Calculated properties

## MoSeTe in P-6m2, No. 187
r2SCAN+rVV10 results
average volume per atom: 23.1 Å^3/atom

## HgGa2As2 in Cmmm, No. 65
PET-OMAD-S (machine-learned potential) results
remark: without LO-TO splitting
highest Γ-point phonon frequency: 147 cm^-1

## HfVCSi in R3m, at 10 GPa
PBEsol results
average volume per atom: 12.7 Å^3/atom

## ordered Ga0.5Al0.5P in P3m1, No. 156, at 2 GPa
GFN1-xTB (tight binding) results
remark: without LO-TO splitting
highest Γ-point phonon frequency: 391 cm^-1

## Hf2ZrNbO8 in Pmm2, +2.4% uniaxial strain along [001]
PBEsol results
longest center-to-vertex distance in the Zr coordination polyhedron: 2.062 Å
average lateral strain: -0.266 %

## ScInO3 in P6_3/mmc, No. 194, +3% biaxial strain in the (10-10) plane
CHGNet 0.3.0 (machine-learned potential) results
elastic strain energy: 11.81 meV/atom
average in-plane stress (tensile positive): 4.702 GPa

## zirconium dialuminide in Fd-3m, No. 227
PBE results
formation energy: -0.54 eV atom⁻¹
experiment: ZrAl2 (P63/mmc): formation enthalpy = -169 kJ/mol (give or take 0.023, at 298 K, by solution calorimetry)

## matlockite (PbFCl) in P4/nmm, No. 129
SevenNet-l3i5 (machine-learned potential) results
lowest zone-center optical phonon frequency (negative if imaginary): 33.11 cm^-1

## ScGe2SbTe5 in P3m1, No. 156, -3% biaxial strain in the (0001) plane
rev-vdW-DF2 results
average volume per atom: 28.1 Å^3/atom

## aluminium nitride
r2SCAN+D4 results
electron effective mass: 0.31 m₀

## ordered ZrS1.5Se0.5 in P3m1, No. 156
PBE+D3(BJ) results
formation energy: -1.43 eV atom⁻¹

## 1T-hafnium(IV) selenide, -0.5% uniaxial strain along [11-20]
PBE+D3(BJ) results
elastic strain energy: 0.302 meV/atom
stress along the uniaxial loading direction (positive for tension): -0.577 GPa

## CsCl-type caesium iodide, at 4.5 GPa
HSE06@PBE results
calculated direct gap Eg,dir: 4.743 eV
experiment: CsI (Pm-3m) at ambient pressure: band gap = 6.4 eV (host lattice of activated phosphor)

## HfScB2 in Pmc21
PET-MAD-S 1.6 (machine-learned potential) results
lowest zone-center optical phonon frequency (negative if imaginary): 112.4 cm^-1

## TaGe in Cmmm, No. 65
r2SCAN results
N(E) within ~0.4 eV of EF: 0.776 states/eV per atom

## In4PN3 in P-43m, No. 215
PBE+D3 results
remark: doubtful
hardness (Vickers, empirical estimate): 5.757 GPa
polycrystalline P-wave velocity: 4.958 km s⁻¹
vt (polycrystal): 2.522 km s⁻¹
ΘD (elastic): 318.6 K

## Ag2ZnSnO4 in P-3m1, No. 164
MACE-MPA-0 (machine-learned potential) results
bulk modulus B: 96 GPa

## ordered TiS1.75Te0.25 in Pm, No. 6
PBE+D3(BJ) results
N(E) within ~0.4 eV of EF: 0.451 states/eV per atom

## NbW2Mo3 in C2/m, No. 12, -1.6% biaxial strain in the (001) plane
PET-MAD-S 1.6 (machine-learned potential) results
elastic strain energy: 9.169 meV/atom
average in-plane stress (tensile positive): -5.785 GPa

## In7Sb in P-6m2, No. 187
PBE results
average volume per atom: 28.0 Å^3/atom

## YAsGa4Al2N8 in I-4m2, No. 119
PBE results
average volume per atom: 12.8 Å^3/atom

## CdAl in Fd-3m
LDA results
mean Fermi speed: 12.91 10⁵ m/s

## stannite Cu2CdGeSe4 in I-42m, +1.5% biaxial strain in the (110) plane, other dimensions held
r2SCAN results
elastic strain energy: 4.290 meV/atom
average in-plane stress (tensile positive): 2.047 GPa

## WVSe2Te2 in P-6m2, No. 187
r2SCAN results
remark: doubtful: it includes the strain energy of another functional's geometry
formation energy: -0.47 eV atom⁻¹

## ordered Ga1.5Al0.5O3 in R-3, No. 148
PBEsol results
E − E(R3 ordering): 1.451 meV/atom

## fluorite titania
revTPSS results
remark: doubtful: it includes the strain energy of another functional's geometry
E − E(C2/m): 205.1 meV/atom

## indium(III) antimonide in R-3m, No. 166
PBE results
calculated E_gap: 0.00 eV
experiment: InSb (cubic, F-43m): band gap = 0.18 eV (300 K)

## Ge5Si9 in R3m, No. 160, -4.5% biaxial strain in the (0001) plane, other dimensions held
PBEsol results
mean nearest-neighbour distance: 2.307 Å
distance from germanium to the closest atom in its first coordination shell: 2.311 Å
longest center-to-vertex distance in the Ge coordination polyhedron: 2.353 Å

## HfTeF2 in P4/mmm, No. 123, -1% biaxial strain in the (001) plane
PBEsol results
remark: without LO-TO splitting
highest Γ-point phonon frequency: 493 cm^-1

## β-trisilicon tetranitride, +0.5% biaxial strain in the (0001) plane
PBEsol+D3(BJ) results
average volume per atom: 10.5 Å^3/atom
experiment: unstrained Si3N4 (P63/m): volume = 10.39 Å³/atom (150 K, diffraction)

## Heusler TiFe2Sn, -1.5% biaxial strain in the (001) plane, other dimensions held
PBE results
remark: doubtful
N(E) within ~0.2 eV of EF: 0.105 states/eV per atom

## CaF2-type nickel disilicide
PBEsol results
bulk modulus B: 157 GPa